Calculated properties

YNi4Al8 (space group I4/mmm) by PBE -> mass per unit volume 4.751 g/cm³, mean distance to the closest neighbouring atom 2.581 Å, lattice parameter along the a axis 8.598 Å, unit-cell parameter c 5.101 Å, average nearest-neighbor distance at the 10-coordinate Ni site 2.565 Å
orthorhombic Ta₂Si₃Ge (space group Amm2, No. 38) by PET-OMAD-S (machine-learned potential) -> formation enthalpy -0.4 eV/atom
orthorhombic TaW₂MoSe₈ (space group Pmm2, No. 25), -1% biaxial strain in the (010) plane by PBE+D3(BJ) -> lattice parameter along the a axis 3.284 Å, length of lattice vector b 12.70 Å, unit-cell parameter c 5.695 Å, mass per unit volume 8.921 g/cm³, mean distance to the closest neighbouring atom 2.536 Å, min. Se–1NN distance 2.530 Å
monoclinic Ag₃Cu₃Al₂ (space group Pm, No. 6), on the lattice of Ag3Cu3Sn2 by PBE -> N(E) within ~0.2 eV of E_F 0.328 states/eV per atom
tetragonal GaAl₇As₈ (space group P-4m2, No. 115) by PET-OMat-S+D3(BJ) (machine-learned potential) -> atomic volume 23 Å3/atom
trigonal CoNi₇Si₄ (space group P-3m1, No. 164) by PET-OMat-S (machine-learned potential) -> bulk modulus B_0 207 GPa
calcite-type vanadium(III) borate by HSEsol -> magnetic moment 0.4 μB/atom [lab value: net moment 0.362 μB/atom (from static magnetisation)]
fcc palladium, at 5 GPa by PBEsol -> N(E) within ~0.2 eV of E_F 2.082 states/eV per atom, average Fermi velocity 3.050 10⁵ m/s, melting point 2045 K [lab value: Pd (Fm-3m) at ambient pressure: melting point 1825 K (secondary reference point)]
rhombohedral TiWMoC₂ (space group R3m, No. 160) by PBE -> atomic volume 12 Å3/atom
rhombohedral strontium metagermanate (SrGeO₃) (space group R32, No. 155) by PBE -> formation enthalpy -1.9 eV/atom
ZrTaSi2 (space group P4/mmm) by MACE-MPA-0 (machine-learned potential) -> second-order elastic constant C44 38.57 GPa, Poisson's ratio (Voigt–Reuss–Hill average) 0.258, longitudinal wave velocity of the polycrystalline aggregate 5.500 km s⁻¹, polycrystalline transverse sound velocity 3.143 km s⁻¹, Debye temperature from elastic constants 397.3 K
monoclinic Hf₂VN₃ (space group P2/m, No. 10), -2.4% biaxial strain in the (001) plane by PBEsol -> magnetic moment 0.2 μB/atom
epsilon-indium(II) selenide (space group P-6m2, No. 187), +2% biaxial strain in the (0001) plane by PBE+D3(BJ) -> lattice strain perpendicular to the (0001) planes -1.698 %
hexagonal IrCo (space group P6₃/mmc, No. 194), +3.6% biaxial strain in the (0001) plane by PBEsol (remark: not the ground state) -> calculated band gap 0.0 eV
RbI (space group Pm-3m), on the lattice of CsI by PBE -> Poisson's ratio (Voigt–Reuss–Hill average) 0.322 [lab value: unstrained RbI (NaCl structure, Fm-3m): Poisson's ratio 0.304 (polycrystal, 298 K, Voigt-Reuss-Hill average of single-crystal constants, from single-crystal elastic constants)]
hexagonal WMo₂ReS₈ (space group P-6m2, No. 187), -1.2% biaxial strain in the (0001) plane by PBE+D3(BJ) -> N(E) within ~0.4 eV of E_F 0.240 states/eV per atom, energy difference ΔE with respect to the unstrained lattice 3.663 meV/atom, average in-plane stress (tensile positive) -2.760 GPa
orthorhombic Al₃B₃N₄P₂ (space group Amm2, No. 38) by PBE+D3(BJ) -> harmonic average of the effective mass of holes over crystal directions 0.508 m0
orthorhombic TaSi (space group Cmmm, No. 65) by PET-MAD-S 1.6 (machine-learned potential) -> atomic volume 16 Å3/atom
tetragonal SnSi₃Ge₄ (space group I-42m, No. 121), +1.2% shear strain between [001] and [110] by PBEsol -> energy difference ΔE with respect to the unstrained lattice 0.619 meV/atom, shear stress 0.724 GPa
ZnSiO3 (space group Ibam), -2.25% biaxial strain in the (001) plane by PBE -> calculated band gap 3.4 eV
cubic Ag₃CdNiSe₄ (space group P-43m, No. 215) by LDA -> calculated band gap 0.0 eV
Ni (space group Im-3m) by PBE -> N(E) within ~0.2 eV of E_F 1.744 states/eV per atom, average Fermi velocity 2.524 10⁵ m/s, spin polarization near the Fermi level -72.30 %, largest local spin magnetic moment μ_spin 0.602 Bohr magnetons [lab value: Ni (Fm-3m): ordered moment 0.6 μB (for Ni, reduced to saturation at 0 K)]
orthorhombic Sr₂ScVO₅ (space group Ima2, No. 46) by PBE+U -> formation enthalpy -3.2 eV/atom
KFeCr2O8 (space group C2/m), -2% biaxial strain in the (001) plane by PBE -> lattice parameter along the a axis 8.766 Å, length of lattice vector b 5.418 Å, unit-cell parameter c 7.978 Å, mass per unit volume 2.873 g/cm³, mean distance to the closest neighbouring atom 1.779 Å, min. Cr–1NN distance 1.620 Å